Computed values

F2TlV (R-3m), (11-20)-oriented surface, 8.2 Å film | DFT (PBEsol) | net magnetic moment 0.75 μB/atom
YMnFeGe2 (F222) | v2-sregTM | net magnetic moment 0.68 μB/atom
MnCo4Ni4, (100) film, about 11 Å thick (on the ordered crystal's own axes), with Pt for the outermost Ni | hybrid DFT (HSE06) | net magnetic moment 1.61 μB/atom
CoIrLaO6 (P312) | r2SCAN+rVV10 | net magnetic moment 0.33 μB/atom
Fe4Si2Zr (P42/mnm), (001)-oriented surface, 9.2 Å film | DFT (PBEsol) | net magnetic moment 0.84 μB/atom
EuAl2Ge2 (P-3m1) | hybrid DFT (HSE06) | net magnetic moment 1.40 μB/atom; vs expt.: saturation moment per atom = 1.4 μB (trigonal CaAl2Si2-type, single crystal, 2 K, isothermal magnetization)
PrTe2Tl (R-3m) | HLE17 | net magnetic moment 0.57 μB/atom
CMn6N2 (P-31m), (11-20)-oriented surface, 4.7 Å film | DFT (PBEsol) | net magnetic moment 1.28 μB/atom
Pt2RhZn (I4/mmm), (100)-oriented surface, 7.7 Å film | optPBE-vdW | net magnetic moment 0.00 μB/atom
CoIrSc2 (Fm-3m), (110)-oriented surface, 6.7 Å film | BEEF-vdW (remark: doubtful) | net magnetic moment 0.07 μB/atom
Ba2CuF6 (Cmce) | LMBJ | net magnetic moment 0.11 μB/atom
Al2Ga2Mn3 (C2/m), (100)-oriented surface, 4.0 Å film | DFT (PBEsol) | net magnetic moment 1.15 μB/atom
Co4Ga3Zn (P4/mmm), (110)-oriented surface, 4.0 Å film | HISS | net magnetic moment 0.85 μB/atom
Al2InS8Sr2V (P-42m) | hybrid DFT (HSE06) | net magnetic moment 0.14 μB/atom
Cs2MnSnTe4 (Fddd) | hybrid DFT (HSE06) | net magnetic moment 0.62 μB/atom
Co2PtNi3Al6, (100) film, about 12 Å thick ({102} on the underlying tetragonal axes), with Ir for the outermost Co | HSE12 | net magnetic moment 0.14 μB/atom
C2PtU2 (I4/mmm) | MVS | net magnetic moment 0.74 μB/atom
CoNi2Si4V2 (I4mm), (100)-oriented surface, 7.5 Å film | DFT (PBEsol) | net magnetic moment 0.12 μB/atom
MnCuGa (P-6m2), (11-20) surface, 4.1 Å film | DFT (PBEsol) | net magnetic moment 1.12 μB/atom
Co2PtNi6 (C2/m) | DFT (LDA) | net magnetic moment 0.83 μB/atom
Co4Ni2Ru (I4mm), (100)-oriented surface, 6.3 Å film | DFT (r2SCAN) (remark: doubtful: the cells may differ in a second way, such as a distortion that only some of them made, so their differences needn't come from the stated change) | net magnetic moment 1.42 μB/atom
AlGaMn4 (Cmmm), (100)-oriented surface, 7.8 Å film | hybrid DFT (HSE06) | net magnetic moment 2.45 μB/atom
AlAu2Ti (P4/mmm), (110)-oriented surface, 4.3 Å film | DFT (r2SCAN) | net magnetic moment 0.32 μB/atom
Pt4NiPd5Cu2 (I4/mmm) | DFT (PBEsol) | net magnetic moment 0.17 μB/atom